HSE gives Sm2Al3O6N (space group P-421m, no. 113) (remark: 4f levels left out) a computed VBM–CBM gap of 4.99 eV. HSE predicts that Mg2HgCdS4 (space group I-42m, no. 121) has a computed VBM–CBM gap of 2.59 eV. HSE gives Cu2In2Te3S (space group C2) a computed VBM–CBM gap of 0.99 eV. r2SCAN+U predicts that Zn3MnO4 (space group P-43m, no. 215) has a computed VBM–CBM gap of 0.68 eV. HSE gives CaTiTaVCo2RuSb4 (space group R3m) a computed VBM–CBM gap of 0.57 eV. HSE gives Rb3KSr3Bi(CO3)4SF3 (space group Pmm2, no. 25) a computed VBM–CBM gap of 1.74 eV. In the lab, WSeS (P3m1) shows an optical gap of 1.9 eV (film, 1 layer, 0 K, photoluminescence). HSE predicts that tungsten sulfide selenide (WSeS) (space group Pm, no. 6) has a computed VBM–CBM gap of 1.58 eV. HSE gives InSnAsSe (space group P3m1, no. 156) a computed VBM–CBM gap of 0.47 eV. HSE gives Mg3W2Mo3N10 (space group Cmcm, no. 63) a computed VBM–CBM gap of 0.00 eV. GGA-PBEsol gives PdBe2 (space group Fd-3m) a computed VBM–CBM gap of 0.00 eV. r²SCAN predicts that PdAs2O6 (space group P-31m) has a computed VBM–CBM gap of 1.91 eV. HSE predicts that LiBaSb (space group P63/mmc, no. 194) has a computed VBM–CBM gap of 1.26 eV. Experimentally, Ga0.25Al0.75As (alloy, F-43m) has a band gap of 2.0 eV (300 K, indirect, Schottky barrier photoresponse). HSE predicts that GaAl3As4 (space group P63mc, no. 186) has a computed VBM–CBM gap of 1.84 eV. HSE gives NdTeF (space group P4/nmm) (remark: 4f levels left out) a computed VBM–CBM gap of 1.02 eV. HSE predicts that LaAuSn (space group F-43m, no. 216) has a computed VBM–CBM gap of 0.32 eV. HSE gives Mg2ZnF6 (space group P42/mnm, no. 136) a computed VBM–CBM gap of 8.03 eV. r2SCAN+U gives NaMoO2 (space group P63mc, no. 186) a computed VBM–CBM gap of 3.48 eV. In experiments on HfTiO4 (orthorhombic, Pbcn), the optical gap is 3.42 eV (nanostructure, nanocrystalline sputtered film, allowed indirect transition, optical transmission). r²SCAN gives hafnium titanate (HfTiO4) (space group C2/c, no. 15) a computed VBM–CBM gap of 3.56 eV. optB86b-vdW predicts that Nb3As2Te2 (space group P-3m1, no. 164) has a computed VBM–CBM gap of 0.00 eV. HSE predicts that LaHg3P3 (space group P63/mmc, no. 194) has a computed VBM–CBM gap of 0.00 eV. r²SCAN predicts that Ag2MgGeTe4 (space group Pmn21) has a computed VBM–CBM gap of 0.50 eV. HSE gives Al6Ge5 (space group R-3c, no. 167) a computed VBM–CBM gap of 0.83 eV. r²SCAN gives BeB2 (space group P63mc) a computed VBM–CBM gap of 0.00 eV. Measurements on MnSiN2 (Pna21) find a band gap of 3.5 eV (powder, diffuse reflectance). HSE gives manganese silicon nitride (MnSiN2) (space group Pmc21, no. 26) a computed VBM–CBM gap of 3.50 eV. HSE predicts that Li2Ge3B12 (space group P42/mmc, no. 131) has a computed VBM–CBM gap of 0.49 eV. HSE06+D3 gives PtSn3Se2S6 (space group P-3m1, no. 164) a computed VBM–CBM gap of 1.77 eV. HSE predicts that lead fluosilicate (PbSiF6) (space group C2/c, no. 15) has a computed VBM–CBM gap of 7.54 eV. an optimally tuned hybrid with spin-orbit coupling predicts that In2Ga4O9 (space group P-3c1, no. 165) has a computed VBM–CBM gap of 4.30 eV. HSE gives TeSeO4 (space group Ima2, no. 46) a computed VBM–CBM gap of 4.30 eV. HSE predicts that Bi2RuTe4 (space group R-3m, no. 166) (remark: without spin-orbit coupling) has a computed VBM–CBM gap of 0.68 eV. Measurements on SiO2 (phase not stated) find a band gap of 9.0 eV (indirect). HSE predicts that keatite (silicon(IV) oxide) (space group P43212, no. 96) has a computed VBM–CBM gap of 7.57 eV. Experiment gives CaS (Fm-3m) a band gap of 4.52 eV (cubic, single crystal, indirect, optical absorption). DD-r2SCANH gives rock-salt CaS (space group Fm-3m) a computed VBM–CBM gap of 4.17 eV.